DFT results

GW (G0W0 from PBE) predicts that CaMg2As2 (P-3m1) has a calculated direct gap Eg,dir of 2.350 eV. DFT (PBEsol) predicts that Ga₂AlN₃ (gallium aluminum nitride) (I-4m2) has a calculated direct gap Eg,dir of 2.414 eV. Measurements on Ga2AlN3 (alloy, P63mc) find a band gap of 4.09 eV (film, photoluminescence peak). PBE0@PBE predicts that orthorhombic CaCl2 (Pnnm) has a calculated direct gap Eg,dir of 8.019 eV. In the lab, it shows a band gap of 10.5 eV (single crystal, XPS and quantum yield). r2SCAN meta-GGA predicts that rock-salt strontium monosulfide (Fm-3m) ((001) plane strained biaxially by +1.5%) has a calculated direct gap Eg,dir of 3.412 eV. Experiment gives unstrained SrS (NaCl structure, Fm-3m) a smallest direct gap of 4.83 eV (2 K, at X).